Computed values

Formula & Symmetry & System & Functional & Remark & Result & experimental value \\
\hline
antimony selenide bromide (SbSeBr) & Pnma, no. 62 & - & PBE+D3(BJ) & - & cell volume per atom 28.2 Å3/atom & - \\
ScNi$_2$ & Fd-3m, no. 227 & - & PBEsol & - & cell volume per atom 13.2 Å3/atom & volume = 13.72 Å³/atom (diffraction) \\
ZrSnGe2O8 & Cmmm & - & PBE & doubtful: it includes the strain energy of another functional's geometry & ΔE$_f$ -1.99 eV atom⁻¹ & - \\
Hf3ZrO8 & Pmm2 & - & SevenNet-0 (machine-learned potential) & - & ΔE$_f$ -3.48 eV atom⁻¹ & - \\
Ge2TeSe & - & sheet, +2% uniaxial strain along a shortest lattice vector, other dimensions held & RPBE & doubtful: the k-points may have missed a band edge, or a crossing of bands & average electron effective mass 0.26 m₀ & - \\
hexagonal zinc monosulfide & - & started as wurtzite & PBEsol & doubtful: it includes the strain energy of another functional's geometry & total-energy difference E − E_P63mc 1.40 meV/atom & - \\
CuTeMoO$_6$ & - & atomically thin sheet & PBEsol & - & E$_{vac}$ − E$_{CBM}$ 6.46 eV & - \\
potassium metaniobate (KNbO$_3$) & P4mm, no. 99 & - & PBEsol & - & cell volume per atom 12.8 Å3/atom & volume = 12.98 Å³/atom (diffraction) \\
PtTe & R-3m, no. 166 & -3.6% biaxial strain in the (10-10) plane & optB88-vdW & - & mean density of states in a window of roughly ±0.2 eV centred on E$_F$ 0.524 states/eV per atom; ⟨v$_F$⟩ 7.384 10⁵ m/s; energy difference ΔE with respect to the unstrained lattice 17.48 meV/atom; mean in-plane stress (negative in compression) -3.227 GPa & - \\
YAgOS & I-4m2 & at 6 GPa & LDA & - & calculated band gap 0.00 eV & - \\
SnGeS$_2$ & P4mm, no. 99 & - & PBE & doubtful: the gap is so narrow that the bands may be inverted & directional harmonic mean hole mass ⟨1/m$_h$*⟩⁻¹ 0.402 m₀ & - \\
rhombohedral tetraaluminium tricarbide & - & +4.5% biaxial strain in the (0001) plane & PBE & - & unit-cell parameter a 3.505 angstrom; unit cell dimension c 24.80 angstrom; ρ 2.718 g cm⁻³; ⟨d$_{NN}$⟩ 2.006 angstrom; shortest Al–neighbor distance in the first coordination shell 1.924 angstrom; largest Al–ligand distance in the first coordination shell 2.132 angstrom & unstrained Al4C3 (R-3m): a = 3.33, c = 24.89 Å (X-ray diffraction); unstrained Al4C3 (hexagonal, R-3m): density = 2.95 g/cm³ (298 K) \\